Computed values

PBEsol predicts that rhombohedral Ac2OH4 in R-3m has a computed smallest direct gap of 2.890 eV.

GLLB-SC predicts that monoclinic Na5HF4 in C2/m (biaxially strained by +1% in the (010) plane) has a computed smallest direct gap of 9.488 eV.

DD-RSH-CAM predicts that SnBrI in Pnma has a computed smallest direct gap of 3.259 eV.

GW (G₀W₀@HSE06) gives triclinic Nb2O5 in P-1 (P = 8 GPa) a computed smallest direct gap of 3.905 eV. When Nb2O5 (orthorhombic, Pbam) at ambient pressure is measured, the band gap is 3.5 eV.

HSE06 gives orthorhombic PbO2 in Pnma (biaxially strained by +0.75% in the (010) plane) (remark: doubtful) a computed smallest direct gap of 0.640 eV.

AM05 predicts that rhombohedral RbO3I in R3m (keeping the KO3I lattice) has a computed smallest direct gap of 2.505 eV. Experiment gives unstrained RbO3I (R3m) a band gap of 4.0 eV (powder).

mBJ predicts that tetragonal CHN in I4mm (at 1 GPa) has a computed smallest direct gap of 7.785 eV.

revPBE0 predicts that triclinic C3H3N7S3 in P-1 has a computed smallest direct gap of 2.479 eV.

HSE06 gives monoclinic Fe2K6O5 in Cm a computed smallest direct gap of 2.865 eV and a largest spin moment on one atom of 3.570 μB.

LDA gives rhombohedral Al4HgAs4S in R3m a computed smallest direct gap of 1.195 eV.

r2SCAN predicts that rhombohedral ordered Cd0.75Zn0.25Se in R3m has a computed smallest direct gap of 1.087 eV.

EV93 gives cubic PbNiLuLi in F-43m a computed smallest direct gap of 0.858 eV.

TASK gives CuGaTeS in Cc (+1% biaxial strain in the (001) plane) a computed smallest direct gap of 1.349 eV.

PBEsol predicts that cubic AgRb2AsF6 in Fm-3m (keeping the Rb2AgRuF6 lattice) has a computed smallest direct gap of 3.058 eV.

HSE06 gives monoclinic BiScSe3 in P21/m a computed smallest direct gap of 1.753 eV, a hole mass (harmonic mean over directions) of 0.471 m_e, a shear modulus (Hill average) of 15.45 GPa, a Young's modulus (Hill average) of 39.53 GPa, a Poisson's ratio (Hill average) of 0.279 and a longitudinal speed of sound in a polycrystal of 2.981 km/s.

r2SCAN predicts that α-CdP2 (biaxially strained by -1% in the (100) plane) has a computed smallest direct gap of 2.047 eV. Measurements on unstrained CdP2 (P43212) find a band gap of 2.06 eV (single crystal, 300 K).

HSE06 predicts that dolomite (MgCaC2O6) (uniaxial strain ε = +0.8% along [11-20]) has a computed smallest direct gap of 7.678 eV.

HSE06 gives BaSrSn2Se4 in P2/m a computed smallest direct gap of 1.608 eV.

RS-DDH gives trigonal SnCaTeO6 in P312 a computed smallest direct gap of 5.963 eV.

HSE06 gives cubic ZnBa2SeO6 in Fm-3m a computed smallest direct gap of 1.222 eV and a median energy of the optical transitions of 9.861 eV.

HSE06+D3 gives monoclinic ordered Al0.25Ga0.75SBr in Cm (keeping the AlGa3S4I4 lattice) a computed smallest direct gap of 3.599 eV and a hole mass (harmonic mean over directions) of 1.563 m_e.

revM06 gives orthorhombic TaBaNO2 in Imma a computed smallest direct gap of 3.107 eV.

PBEsol gives monoclinic ZnAg2SiO4 in Pc (biaxially strained by +0.5% in the (010) plane) a computed smallest direct gap of 0.640 eV.

HSE06 gives tetragonal MgHg2STe2 in I-4m2 (biaxially strained by +1% in the (110) plane) a computed smallest direct gap of 0.903 eV, an energy relative to the unstrained cell of 0.794 meV/atom and a mean in-plane stress, positive in tension of 0.414 GPa.

HSE06 predicts that Ag2CO3 in P21/m (-1% uniaxial strain along [001]) has a computed smallest direct gap of 2.817 eV.

r2SCANh predicts that triclinic Ga3ZnAsTe4 in P1 (keeping the ZnIn3AsTe4 lattice) has a computed smallest direct gap of 1.258 eV.

r2SCAN predicts that SrCuInS3 in Cmcm (-0.5% uniaxial strain along [001]) has a computed smallest direct gap of 0.848 eV.

HSE06 gives rhombohedral Ag3GeF7 in R3m (keeping the Ag3TiF7 lattice) a computed smallest direct gap of 2.777 eV and a median energy of the optical transitions of 11.82 eV.

HSEsol predicts that cubic Cu3La3Sb4 in I-43d has a computed smallest direct gap of 0.603 eV and a median energy of the optical transitions of 2.452 eV.

HSE06 predicts that trigonal ZnBe2BaB2O6F2 in P-3 (P = 4 GPa) has a computed smallest direct gap of 7.735 eV.

rev-vdW-DF2 gives monoclinic C3ClN in P21/m a computed smallest direct gap of 3.630 eV.

GW (G₀W₀@r2SCAN) gives rhombohedral PbTiSr2O6 in R3 (keeping the Sr2ZrPbO6 lattice) a computed smallest direct gap of 2.639 eV.